Simulation summary

With PBEsol, we obtain for Pd2PtCd2S8 [C2/m] an average volume per atom of 19.9 Å³/atom.

Calculations on Sc6AlGaO2 [Fmmm] (-1% uniaxial strain along [010]) with PBEsol yield an average volume per atom of 16.5 Å³/atom.

With OFR2, we obtain for Ga1 Ni1 Zr1 [P6₃/mmc, #194] an average volume per atom of 15.6 Å³/atom.

With PBEsol, we obtain for ordered Sr₁.₅Ca₂.₅NiS₆ [R32, #155] ((112̄0) biaxial strain, ε = -1.6%) an average volume per atom of 20.8 Å³/atom.

With HSE06, we obtain for Ag1 Al3 Bi2 Se2 [P4̄m2, #115] (under 2 GPa) an average volume per atom of 27.3 Å³/atom.

With HSE06, we obtain for Ba2 O5 Sc2 [Pbam, #55] (under 4 GPa) an average volume per atom of 15.1 Å³/atom.

With PET-OMat-S (machine-learned potential), we obtain for Fe3In4 [C2/m] (at 12 GPa) an average volume per atom of 16.9 Å³/atom.

Calculations on Ba1 In3 Mg1 [I4̄m2, #119] with AM05 yield an average volume per atom of 28.7 Å³/atom.

Calculations on Co4 Fe3 Ni1 [P4̄m2, #115] (under 6 GPa) with r2SCAN yield an average volume per atom of 10.9 Å³/atom.

With PET-OMat-S (machine-learned potential), we obtain for Mo2 Ta3 W3 [Immm, #71] (-1.2% [001] uniaxial strain) an average volume per atom of 16.7 Å³/atom.

With LDA, we obtain for Cu1 In3 O1 [P4/mbm, #127] an average volume per atom of 18.3 Å³/atom.

Calculations on Ca2 La1 Mg4 Si4 Y1 [C2/m, #12] with HSE06 yield an average volume per atom of 22.5 Å³/atom.

Calculations on PdO2F [C2221] (+1.5% biaxial strain in the (010) plane) with r2SCAN yield an average volume per atom of 11.8 Å³/atom.

In the lab, Li2HfF6 (P-31m) at ambient pressure shows a volume of 11.06 Å³/atom (293 K, diffraction). Calculations on Li2HfF6 [P-31m] (at 3 GPa) with vdW-DF3-opt2 yield an average volume per atom of 10.5 Å³/atom.

With HSE06, we obtain for Co1 Ni2 Ru1 Si8 [R3̄m, #166] (under 9 GPa) an average volume per atom of 12.6 Å³/atom.

Calculations on Nb1 Ni4 V1 [Pmmn, #59] with PET-OMat-S (machine-learned potential) yield an average volume per atom of 12.3 Å³/atom.

Calculations on Ba4 Bi1 P1 S1 [I4mm, #107] with PBEsol yield an average volume per atom of 39.8 Å³/atom.

With r²SCAN+D3(BJ), we obtain for Bi4 Te3 [R3̄m, #166] an average volume per atom of 35.0 Å³/atom.

Calculations on Ru1 Ti2 [P3̄m1, #164] with HSE06 yield an average volume per atom of 15.1 Å³/atom.

Calculations on Fe9CoPt2 [C2/m] with PBEsol yield an average volume per atom of 12.0 Å³/atom.

Calculations on Na4ZnP2 [R-3m] with MACE-MPA-0 (machine-learned potential) yield an average volume per atom of 25.0 Å³/atom.

Calculations on ordered Cd₀.₆Hg₀.₄Se₀.₄Te₀.₆ [Cm, #8] with r2SCAN yield an average volume per atom of 32.8 Å³/atom.

With r2SCAN, we obtain for Ba1 Si1 Zn2 [R3m, #160] an average volume per atom of 23.9 Å³/atom.

Calculations on ordered Zr₀.₂₅Ti₁.₇₅N [Amm2, #38] with r2SCAN yield an average volume per atom of 12.8 Å³/atom.

Experiment gives C4H8CuN2O4 (P21/c) at ambient pressure a volume of 8.43 Å³/atom (298 K, diffraction). With HSE06+D3, we obtain for C₄H₈CuN₂O₄ [P2₁/c, #14] (under 2 GPa) an average volume per atom of 7.7 Å³/atom.

As measured, YSe (Fm-3m) has a volume of 23.76 Å³/atom (diffraction). With PBEsol, we obtain for yttrium monoselenide [P6₃mc, #186] an average volume per atom of 30.3 Å³/atom.

Calculations on Ag2 Au3 Ba1 Mg1 [C2, #5] with HSE06 yield an average volume per atom of 21.7 Å³/atom.

With SevenNet-0 (machine-learned potential), we obtain for C1 Cu1 N1 O1 [P6₃mc, #186] an average volume per atom of 13.3 Å³/atom.

Calculations on ordered MnSe₀.₅Te₀.₅ [Pmmn, #59] ((001) biaxial strain, ε = +2%) with PBEsol (remark: not the ground state) yield an average volume per atom of 20.2 Å³/atom.

With PBEsol, we obtain for chalcopyrite cadmium silicon arsenide [I4̄2d, #122] (-2% [001] uniaxial strain) an average volume per atom of 23.6 Å³/atom.

With r2SCAN, we obtain for In2 Sn1 Te1 [Pmn2₁, #31] an average volume per atom of 36.7 Å³/atom.

With r²SCAN-L, we obtain for Au1 In1 Pd1 [I4mm, #107] (-0.75% [001] uniaxial strain) an average volume per atom of 18.1 Å³/atom.